DFT results

γ-Na₂MoO₄, Oᵢ×, 28-atom cell by TPSS -> theoretical largest eigenvalue gap in the neighborhood of the Fermi level 3.435 eV, theoretical electronic gap between occupied and empty levels 3.435 eV [measured: undoped Na2MoO4 (Fd-3m): optical gap = 4.57 eV (absorption edge from [F(R)hv]^2 plot, UV-Vis diffuse reflectance)]
Ba₃NiO₄ in R3̄c, Cd_Ni, 1 in 4 by BLYP (remark: doubtful) -> theoretical largest eigenvalue gap in the neighborhood of the Fermi level 0.760 eV
NaO in Cmce by HSE06 -> theoretical largest eigenvalue gap in the neighborhood of the Fermi level 4.468 eV, theoretical electronic gap between occupied and empty levels 4.468 eV
kesterite Cu₂ZnSnS₄ by rev-vdW-DF2+U -> theoretical largest eigenvalue gap in the neighborhood of the Fermi level 0.535 eV, theoretical electronic gap between occupied and empty levels 0.535 eV
In3Al3B2N8 in Cmm2, neutral Al vacancy (site 2 of 2), 32-atom cell by M06-2X (remark: doubtful: the moment doesn't fit the electron count, so bands are partly filled on this k-mesh) -> theoretical largest eigenvalue gap in the neighborhood of the Fermi level 0.620 eV, theoretical electronic gap between occupied and empty levels 0.000 eV, net spin magnetic moment per cell 2 μB, max. atomic spin moment ms 0.507 μB
InAlPAs in R3m by rSCAN -> theoretical largest eigenvalue gap in the neighborhood of the Fermi level 1.207 eV, theoretical electronic gap between occupied and empty levels 1.207 eV
HgZn₄S₃Se₂ in Imm2, V_Zn× (site 4 of 4), 30-atom cell by HSE06 -> theoretical largest eigenvalue gap in the neighborhood of the Fermi level 1.957 eV, theoretical electronic gap between occupied and empty levels 0.000 eV
MgZn₇S₇Te in P1, V_S× (site 5 of 7), 32-atom cell by LDA -> theoretical largest eigenvalue gap in the neighborhood of the Fermi level 1.229 eV, theoretical electronic gap between occupied and empty levels 1.229 eV
Cu2ZnI4 in P-42m by DSH -> theoretical largest eigenvalue gap in the neighborhood of the Fermi level 3.765 eV, theoretical electronic gap between occupied and empty levels 3.765 eV [measured: Cu2ZnI4 (I-42m): band gap = 3.1 eV (film, optical absorption)]
MgTl₂SnS₄ in I4̄2m by DD-PBE0 -> theoretical largest eigenvalue gap in the neighborhood of the Fermi level 1.600 eV, theoretical electronic gap between occupied and empty levels 1.600 eV
Ba₂SiTe₄ in P2₁/m by r2SCAN -> theoretical largest eigenvalue gap in the neighborhood of the Fermi level 1.514 eV, theoretical electronic gap between occupied and empty levels 1.514 eV
Bi₃Sb₃S₄Te₅ in P1, Si_Bi (next to 3 S and 3 Te), 1 in 6 by r2SCAN+D3(BJ) -> theoretical largest eigenvalue gap in the neighborhood of the Fermi level 0.733 eV, theoretical electronic gap between occupied and empty levels 0.000 eV
Al₈P₂As₃Sb₃ in Cm, V_Al× (site 1 of 8), 32-atom cell by r2SCAN -> theoretical largest eigenvalue gap in the neighborhood of the Fermi level 0.642 eV, theoretical electronic gap between occupied and empty levels 0.000 eV
KNa₂PO₃S in Cm, S_P×, 32-atom cell by HSE06 -> theoretical largest eigenvalue gap in the neighborhood of the Fermi level 1.978 eV, theoretical electronic gap between occupied and empty levels 1.978 eV, net spin magnetic moment per cell 1 μB, max. atomic spin moment ms 0.450 μB
In5AlP5As in Cm by MS2 -> theoretical largest eigenvalue gap in the neighborhood of the Fermi level 1.138 eV, theoretical electronic gap between occupied and empty levels 1.138 eV
InGaZnO4 in R3m, neutral S interstitial, 28-atom cell by RS-DDH -> theoretical largest eigenvalue gap in the neighborhood of the Fermi level 2.701 eV, theoretical electronic gap between occupied and empty levels 2.701 eV [measured: undoped InGaZnO4 (R-3m): band gap = 3.5 eV (single crystal)]
cubic SrTiO₃, Gd_Ti, 7.14% Gd by HSE06 (remark: doubtful: the cells may differ in a second way, such as a distortion that only some of them made, so their differences needn't come from the stated change) -> theoretical largest eigenvalue gap in the neighborhood of the Fermi level 3.468 eV [measured: undoped SrTiO3 (perovskite, Pm-3m): band gap = 3.25 eV (ellipsometry)]
HgZn₂SeTe₂ in Pm, Cd_Zn (site 4 of 4), 6.25% Cd by HSE06 -> theoretical largest eigenvalue gap in the neighborhood of the Fermi level 0.933 eV, theoretical electronic gap between occupied and empty levels 0.933 eV
Cs2CaI4 in I4/mmm, Cl substituting for I (2-fold site), 1 in 20 by DD-r2SCANH -> theoretical largest eigenvalue gap in the neighborhood of the Fermi level 6.356 eV, theoretical electronic gap between occupied and empty levels 6.356 eV
Pb₇Se₂Te₅ in P1̄ by DD-r2SCANH -> theoretical largest eigenvalue gap in the neighborhood of the Fermi level 1.094 eV, theoretical electronic gap between occupied and empty levels 1.094 eV
Sr2LaNbN4 in Pmn21 by DD-r2SCANH -> theoretical largest eigenvalue gap in the neighborhood of the Fermi level 3.174 eV, theoretical electronic gap between occupied and empty levels 3.174 eV
ordered Cd₀.₅Hg₀.₅S in Pna2₁ by PBEsol -> theoretical largest eigenvalue gap in the neighborhood of the Fermi level 0.285 eV, theoretical electronic gap between occupied and empty levels 0.285 eV
Mg₃V₂O₈ in Cmce, Pb_Mg (site 2 of 2), 1 in 6 by HSE06 -> theoretical largest eigenvalue gap in the neighborhood of the Fermi level 3.248 eV, theoretical electronic gap between occupied and empty levels 3.248 eV [measured: undoped Mg3V2O8 (Cmce): optical gap = 3.85 eV (fundamental absorption boundary, optical absorption)]
In₅GaN₆ in R3, V_N× (site 3 of 4), 24-atom cell by WC -> theoretical largest eigenvalue gap in the neighborhood of the Fermi level 0.784 eV, theoretical electronic gap between occupied and empty levels 0.000 eV